First-principles data

r2SCAN gives tetragonal Ba3Sc2Cu2O5Te2 (#139) a relative permittivity εr (electronic contribution, averaged over directions) of 6.158 and a n∞ (orientational average) of 2.482. PBEsol gives orthorhombic MgZn4S3Te2 (#44) (-1% uniaxial deformation along [100]) (remark: doubtful) a relative permittivity εr (electronic contribution, averaged over directions) of 6.851 and a n∞ (orientational average) of 2.617. PBEsol predicts that monoclinic RbCsAgAu3P2 (#8) (remark: doubtful) has a relative permittivity εr (electronic contribution, averaged over directions) of 10.07 and a n∞ (orientational average) of 3.174. PBEsol predicts that MgLuNS (P4/mmm) (on the lattice of MgScNS) (remark: doubtful: two programs disagree under PBEsol) has a relative permittivity εr (electronic contribution, averaged over directions) of 10.70 and a n∞ (orientational average) of 3.271. r2SCAN+D3(BJ)-ATM gives rhombohedral potassium yttrium thallium iodide K2YTlI6 (#146) a relative permittivity εr (electronic contribution, averaged over directions) of 3.485, a n∞ (orientational average) of 1.867 and a signed birefringence (nε − nω) of 0.004. LDA predicts that anatase-type TaNO ((001) biaxial strain, ε∥ = +1.5%, ε⊥ = 0) has a relative permittivity εr (electronic contribution, averaged over directions) of 7.702, a n∞ (orientational average) of 2.775 and a signed birefringence (nε − nω) of -0.133. N12 predicts that tetragonal Ga2S2Te (#109) (+3% uniaxial deformation along [100]) has a relative permittivity εr (electronic contribution, averaged over directions) of 6.019 and a n∞ (orientational average) of 2.453. LDA predicts that 2H-barium nickelate (#194) ((0001) in-plane biaxial strain of +3%) (remark: doubtful) has a relative permittivity εr (electronic contribution, averaged over directions) of 5.979 and a n∞ (orientational average) of 2.445. PBEsol gives orthorhombic Na3SbS2Se2 (#42) (remark: doubtful) a relative permittivity εr (electronic contribution, averaged over directions) of 5.642 and a n∞ (orientational average) of 2.375. PBEsol gives monoclinic In2O3 (indium oxide) (#12) (remark: doubtful) a relative permittivity εr (electronic contribution, averaged over directions) of 5.713 and a n∞ (orientational average) of 2.390. Measurements on In2O3 (Ia-3) find an electronic permittivity of 4.5 and a refractive index of 2.0778 (at 643.8 nm, minimum-deviation prism). PBEsol gives chalcopyrite CuBSe2 (#122) (+3% uniaxial deformation along [110]) (remark: doubtful) a relative permittivity εr (electronic contribution, averaged over directions) of 9.952 and a n∞ (orientational average) of 3.155. r2SCAN predicts that rhombohedral CdSe (cadmium selenide) (#160) (using the CdS cell parameters) has a relative permittivity εr (electronic contribution, averaged over directions) of 6.316 and a n∞ (orientational average) of 2.513. Measurements on unstrained CdSe (P63mc) find a refractive index of 2.4 (at 4300 nm). Measurements on unstrained CdSe (wurtzite, P63mc) find an electronic permittivity of 6.35.